Simulation summary

Formula, Space group, Case, Functional, Remark, Calculated band gap [eV], observed
Ga6TeSe2S3, -, freestanding sheet, HSE, -, 2.7, -
CoCl2, P-3m1, -, HSEsol, "doubtful: the k-points may have missed a band edge, or a crossing of bands", 3.8, "CoCl2 (R-3m): optical gap 3.35 eV (single crystal, charge-transfer absorption edge)"
L10 NiPd, P4/mmm, -, LDA (VWN), -, 0.0, -
ScSbSTe2, Cm, "freestanding sheet, number of layers: 2", HSEsol, "doubtful: the step to a band edge, which was taken from another method's bands, may not hold here", 0.4, -
ordered LiI0.5Cl0.5, P4/mmm, -, GW (G₀W₀@PBE), -, 6.6, -
InScO3, R32, -, GGA-PBE, -, 3.0, -
AlGaPSb (11-20) surface, P3m1, d_slab = 8.3 Å, GGA-PBE, -, 1.2, -
SnZnMgSiO6, R3, -, HSE06@PBE, -, 4.4, -
SrS, -, "film with its surfaces parallel to the (001) planes, ~12 Å thick, outermost Sr replaced by Mg", PBE0@PBE, -, 3.3, -
Pt2LaSi2, P4/nmm, -, r²SCAN, -, 0.0, "band gap 0 eV (CaBe2Ge2 type, a metal, no gap)"
ordered Hf0.5Ti0.5O2 (100) surface, I-4m2, d_slab = 5.9 Å, HSE03, -, 3.8, "Hf0.5Ti0.5O2 (orthorhombic, Pbcn): optical gap 3.42 eV (film, as deposited, indirect allowed transition, XPS Hf:Ti 0.48:0.52, optical absorption)"
MgZnSSe, P3m1, -, GLLB-SC, -, 3.0, -
InGaS2, R3m, "sheet, 1 layer", HSE06@PBE, -, 2.8, -
AlFe2B2 MAB phase (100) surface, -, d_slab = 8.7 Å, GGA-PBEsol, -, 0.0, "bulk AlFe2B2 (Cmmm): band gap 0 eV (metallic, no gap)"
galena (PbS), Fm-3m, "(001) surface plane, d_slab = 6.0 Å", PBE0@PBE, -, 2.9, "bulk PbS (Fm-3m): band gap 0.41 eV (powder, diffuse reflectance)"
Si3C5, Cm, "freestanding sheet, 1 layer thick", GLLB-SC, -, 1.1, -
cassiterite (SnO2), -, "(001) surface plane, d_slab = 8.0 Å", GGA-PBEsol, -, 0.6, SnO2 (P42/mnm): band gap 3.5 eV (n-type electrode)
KCsSiF6, F-43m, -, GGA-PBEsol, -, 7.1, -
cubic CeO2 (111) surface, -, d_slab = 9.5 Å, GGA-PBE, -, 1.8, bulk CeO2 (Fm-3m): band gap 3.2 eV (bulk)
PbSnSSe, R3m, "(11-20) surface, 8.4 Å film", GGA-PBE, -, 0.9, -
Sn2Mg2As3, R3m, -, r²SCAN, -, 0.0, -
BiSbTe3, P21/m, "sheet, 2 layers", HSE06@PBE, -, 0.7, -
GaAl3In4Se4Te4, -, freestanding sheet, WC, -, 0.4, -
wolframite-type TaScO4 (010) surface, -, d_slab = 5.7 Å, B3LYP, -, 6.0, -